Calculated properties

r2SCAN+rVV10 gives CrP2S7 (space group C2) a modulus of rigidity of 8.9 GPa, a modulus of elasticity of 23.4 GPa, a Poisson ratio (ν) of 0.31, a calculated density of 2.31 g/cm³, an incompressibility K of 16.5 GPa and an elastic anisotropy (universal index) of 4.9.
DFT (r2SCAN) gives Y3Au4 (space group R-3) a modulus of rigidity of 31.6 GPa, a modulus of elasticity of 85.4 GPa, a Poisson ratio (ν) of 0.35, a calculated density of 11.2 g/cm³, an incompressibility K of 96.1 GPa and an elastic anisotropy (universal index) of 0.04.
DFT (r2SCAN) predicts that CaZrTaIr2 (space group #119) has a modulus of rigidity of 46.1 GPa, a modulus of elasticity of 125 GPa, a Poisson ratio (ν) of 0.36, a calculated density of 10.8 g/cm³, an incompressibility K of 146 GPa and an elastic anisotropy (universal index) of 0.33.
DFT (r2SCAN) predicts that HfRuGe (space group #189) has a modulus of rigidity of 102 GPa, a modulus of elasticity of 261 GPa, a Poisson ratio (ν) of 0.29, a calculated density of 12 g/cm³, an incompressibility K of 203 GPa and an elastic anisotropy (universal index) of 0.04.
r2SCAN+rVV10 predicts that alpha-SnS (space group Pnma) has a modulus of rigidity of 23.3 GPa, a modulus of elasticity of 56.6 GPa, a Poisson ratio (ν) of 0.22, a calculated density of 5.12 g/cm³, an incompressibility K of 29.4 GPa and an elastic anisotropy (universal index) of 1.4. Experimentally, it has a shear modulus of 23.11 GPa (polycrystal, 97% dense, ultrasonic speeds), a Young's modulus of 39.6 GPa (ultrasonic pulse echo), a Poisson's ratio of 0.251 (polycrystal, 97% dense, ultrasonic longitudinal and transverse speeds), a density of 5.197 g/cm³ (herzenbergite, GeS type, 298 K, X-ray diffraction) and a bulk modulus of 36.6 GPa (synchrotron powder XRD under pressure).
DFT (r2SCAN) predicts that KPdF6 (space group #166) has a modulus of rigidity of 11.3 GPa, a modulus of elasticity of 29.4 GPa, a Poisson ratio (ν) of 0.30, a calculated density of 3.72 g/cm³, an incompressibility K of 25.0 GPa and an elastic anisotropy (universal index) of 0.92.
DFT (r2SCAN) gives RuPS (space group #4) a modulus of rigidity of 125 GPa, a modulus of elasticity of 304 GPa, a Poisson ratio (ν) of 0.22, a calculated density of 6.01 g/cm³, an incompressibility K of 179 GPa and an elastic anisotropy (universal index) of 0.38. Experimentally, RuPS (arsenopyrite type, P21/c) has a density of 6.04 g/cm³ (298 K, X-ray density).
DFT (r2SCAN) predicts that MnCo6P4 (space group #187) has a modulus of rigidity of 103 GPa, a modulus of elasticity of 268 GPa, a Poisson ratio (ν) of 0.29, a calculated density of 7.30 g/cm³, an incompressibility K of 217 GPa and an elastic anisotropy (universal index) of 0.08.